Q: What does GFN1-xTB (tight binding) give for Ga4N3As [P3m1]?
A: The volume is 15.7 Å³/atom.

Task: estimate the LDA result for C1b MnNiSb.
Answer: volume 15.8 Å³/atom
Experimentally, MnNiSb (F-43m) has a volume of 17.16 Å³/atom (diffraction).

Q: What does PET-OMAD-S (machine-learned potential) give for Zn₂SeTe [R3̄m]?
A: The volume is 20.4 Å³/atom.

Task: estimate the rigid-ion Morse (force field) result for SiGe₃O₈ [Immm] (-1.5% biaxial strain in the (001) plane).
Answer: volume 9.0 Å³/atom

Q: What does PBE+D3 give for ZnCdS₂ [P4̄m2] (at 1.5 GPa)?
A: The volume is 21.9 Å³/atom.

Task: estimate the PBEsol result for Cs2YAgCl6 [Fm-3m].
Answer: volume 29.5 Å³/atom

Task: estimate the PBE result for rutile (titanium(IV) oxide) (+1.5% biaxial strain in the (001) plane).
Answer: volume 10.9 Å³/atom
Measurements on unstrained TiO2 (P42/mnm) find a volume of 10.41 Å³/atom (diffraction).

Task: estimate the PBE+D3(BJ) result for NbTe2 [P63/mmc].
Answer: volume 25.6 Å³/atom
As measured, NbTe2 (C2/m) has a volume of 26.20 Å³/atom (diffraction).

Task: estimate the r²SCAN result for BiRuO₃ [Pm3̄m].
Answer: volume 12.3 Å³/atom

Task: estimate the PET-MAD-S 1.6 (machine-learned potential) result for GaInLu₂Se₆ [P3̄m1].
Answer: volume 27.7 Å³/atom

Task: estimate the PET-OMat-S (machine-learned potential) result for Pb₅CoY [P4/mmm].
Answer: volume 26.8 Å³/atom

Q: What does Tersoff (force field) give for Ge₁₅Si [Pm] (at 2 GPa)?
A: The volume is 21.9 Å³/atom.

Q: What does PBE give for LaTlCs₂Cl₆ [Fm3̄m]?
A: The volume is 40.7 Å³/atom.

Q: What does LAK give for hexagonal-diamond Ge [P63/mmc]?
A: The volume is 24.3 Å³/atom.
In the lab, Ge (Fd-3m) shows a volume of 22.64 Å³/atom (298 K, diffraction).

Task: estimate the LDA result for ZnSnO2 [P4/nmm].
Answer: volume 16.2 Å³/atom

Q: What does PBE give for NbAlMg₂O₆ [R3] (R3 order with 54% unlike pairs)?
A: The volume is 10.5 Å³/atom.

Task: estimate the PBE result for Al₂GaInN₄ [P3m1].
Answer: volume 12.2 Å³/atom

Task: estimate the r2SCAN+D3(BJ) result for Al₂SeS [P3m1] (+3% biaxial strain in the (0001) plane).
Answer: volume 24.2 Å³/atom

Task: estimate the PBE+D3 result for Mg₂PBr [R3m].
Answer: volume 27.4 Å³/atom

Q: What does PBEsol give for stannite CZGeSe [I4̄2m] (at 2 GPa)?
A: The volume is 20.9 Å³/atom.
When Cu2ZnGeSe4 (I-42m) at ambient pressure is measured, the volume is 21.73 Å³/atom (diffraction).

Q: What does PET-MAD-S 1.6 (machine-learned potential) give for TiMoC2 [R-3m] (at 9 GPa)?
A: The volume is 9.9 Å³/atom.

Q: What does rigid-ion Morse (force field) give for Zn₂MgO₃ [I4̄m2] (+2.4% biaxial strain in the (001) plane)?
A: The volume is 11.9 Å³/atom.

Task: estimate the WC result for B2 iron rhodium [Pm3̄m].
Answer: volume 13.2 Å³/atom
As measured, it has a volume of 13.41 Å³/atom (diffraction).

Task: estimate the PW91 result for ZnGeN₂ (zinc germanium dinitride) [R3m] (-0.8% biaxial strain in the (0001) plane).
Answer: volume 12.0 Å³/atom
In the lab, unstrained ZnGeN2 (Pna21) shows a volume of 11.40 Å³/atom (diffraction).